Computed values

crystal & symmetry & case & measured & theory & remark & result \\
\hline
AuNi2Lu3 & P4/mmm, tetragonal & - & - & PBEsol & - & density of states within about 0.2 eV of the Fermi level 0.643 states/eV per atom; shear modulus (Hill average) 42.94 GPa; Young's modulus (Hill average) 113.5 GPa; elastic constant C11 151.8 GPa; elastic constant C12 81.35 GPa; elastic constant C13 79.18 GPa \\
Mo5Ta & P2/m, monoclinic & +1% axial strain in the [100] direction & - & r2SCAN & without LO-TO splitting & top optical phonon 275 cm-1 \\
AlNiPdZr & F-43m, cubic & - & - & SevenNet-0 (machine-learned potential) & - & energy of formation -0.68 eV/atom \\
Al2AgTa & P4/mmm, tetragonal & - & - & PET-OMat-S (machine-learned potential) & - & elastic constant C44 23.28 GPa; Poisson's ratio (Hill average) 0.386; longitudinal speed of sound in a polycrystal 4.293 km/s; transverse speed of sound in a polycrystal 1.847 km/s; elastic Debye temperature 242.7 K \\
In3As2P & I-4m2, tetragonal & - & In3As2P (alloy, F-43m): band gap 0.7 eV (0 K, transmission edge and photoluminescence) & PBEsol0 & - & calculated band gap 0.99 eV \\
Sn4Au3 & C2/m, monoclinic & - & - & HSE06 & - & density of states within about 0.2 eV of the Fermi level 0.368 states/eV per atom; shear modulus (Hill average) 18.42 GPa; Young's modulus (Hill average) 51.21 GPa; Poisson's ratio (Hill average) 0.390; longitudinal speed of sound in a polycrystal 3.111 km/s; transverse speed of sound in a polycrystal 1.323 km/s \\
VRu & Cmmm & - & - & SevenNet-l3i5 (machine-learned potential) & doubtful & energy of formation -0.23 eV/atom \\
chalcopyrite CuBS2 & - & ε_biax = +3% in the (110) plane, all other strains zero & - & r2SCAN & without LO-TO splitting & top optical phonon 620 cm-1 \\
B3 magnesium selenide & - & -1.5% (110) biaxial strain & - & r2SCAN & without LO-TO splitting & top optical phonon 281 cm-1 \\
Ag2K & Imma, orthorhombic & - & - & HSE06 & - & lowest optical phonon at the zone centre (negative if imaginary) 43.09 cm⁻¹ \\
AlGaTe3 & R3c, rhombohedral & - & - & LDA & - & volume 26.2 Å³/atom \\
Zn2AuTi & Fm-3m, cubic & - & - & WC & - & volume 14.9 Å³/atom \\
AlBNAs & Pmm2, orthorhombic & lattice parameters set to AlBNP values & - & MS-B86bl & - & density of states within about 0.2 eV of the Fermi level 0.160 states/eV per atom; mean Fermi velocity 8.938 10⁵ m/s \\
ZnAsP & C2, monoclinic & - & - & HSE06 & - & volume 20.1 Å³/atom \\
Li2NbBiO6 & R-3 & - & - & HSE06 & - & volume 11.0 Å³/atom \\
MgRb2I2Cl2 & I4/mmm, tetragonal & - & - & r2SCAN+D3(BJ)-ATM & - & volume 38.9 Å³/atom \\
BaCuNiGa & R3m & - & - & MACE-MPA-0 (machine-learned potential) & - & energy of formation -0.22 eV/atom \\
InCaSiH & P3m1, trigonal & - & - & LDA & - & shear modulus (Hill average) 35.99 GPa; Young's modulus (Hill average) 88.56 GPa; elastic constant C11 135.1 GPa; elastic constant C12 45.56 GPa; elastic constant C13 25.95 GPa \\
Pt3ZrSc2 & Immm, orthorhombic & - & - & LDA & - & density of states within about 0.4 eV of the Fermi level 0.525 states/eV per atom \\
Ba2ZnWO6 (barium zinc tungstate) & Fm-3m, cubic & ε_biax = +3.6% in the (110) plane, all other strains zero & - & HSE06 & - & calculated smallest direct gap 4.469 eV; energy relative to the unstrained cell 31.63 meV/atom; mean in-plane stress, positive in tension 9.556 GPa \\
Zr3MgC & Pm-3m, cubic & - & - & LDA & - & density of states within about 0.2 eV of the Fermi level 0.556 states/eV per atom; shear modulus (Hill average) 87.18 GPa; Young's modulus (Hill average) 214.5 GPa; elastic constant C11 282.2 GPa; elastic constant C12 57.69 GPa; elastic constant C44 73.56 GPa \\
Rh9TaZr2 & P-3m1, trigonal & - & - & PET-OMat-S (machine-learned potential) & - & shear modulus (Hill average) 123.9 GPa; Young's modulus (Hill average) 314.7 GPa; highest zone-centre vibration of the computed cell 225.4 cm⁻¹; energy of mixing from TaRh3 and ZrRh3 in the Pm-3m structure -3.320 meV/atom; Poisson's ratio (Hill average) 0.270; longitudinal speed of sound in a polycrystal 5.788 km/s \\
Rb2SiH6 & Fm-3m, cubic & - & - & HSE06+BSE & - & binding energy of the lowest direct exciton 0.797 eV; refractive index at 589 nm with excitons 1.852 \\
TiNb3C2Ge2 & P3m1, trigonal & - & - & rev-vdW-DF2 & doubtful: it includes the strain energy of another functional's geometry & energy of formation -0.64 eV/atom \\